[r2SCAN] VRh (Cmmm): volume per atom = 13.4 A^3/atom; vs experimental value: VRh (P4/mmm): volume 13.58 Å³/atom (diffraction)
[PET-OMAD-S (machine-learned potential)] Ba4SbBr5 (C2/m): volume per atom = 39.1 A^3/atom
[PET-OMat-S (machine-learned potential)] HfZrGe2 (Pmc21): volume per atom = 18.8 A^3/atom
[r2SCAN] CaZrAsPO8 (Cm): volume per atom = 13.7 A^3/atom
[r2SCAN] CsKLi2Cd2O4 (Cm): volume per atom = 16.5 A^3/atom
[HSE06] perovskite RbCaH3: volume per atom = 18.6 A^3/atom; vs experimental value: volume 18.80 Å³/atom (diffraction)
[r2SCAN] Pb5SnSe6 (P2/m): volume per atom = 29.1 A^3/atom
[PET-OMat-S (machine-learned potential)] Ca6VO8 (Fm-3m): volume per atom = 14.2 A^3/atom
[LDA] RbBrF (I4/mmm): volume per atom = 24.3 A^3/atom
[SevenNet-l3i5 (machine-learned potential)] CrPdAg2 (P4/mmm) (remark: doubtful: it relaxed to a cell whose proportions differ from the given one's by over 8%): volume per atom = 16.9 A^3/atom
[r2SCAN+rVV10] CoPS (Pmn2_1): volume per atom = 13.3 A^3/atom
[PBEsol] Sc2InN3 (P4/nmm): volume per atom = 11.6 A^3/atom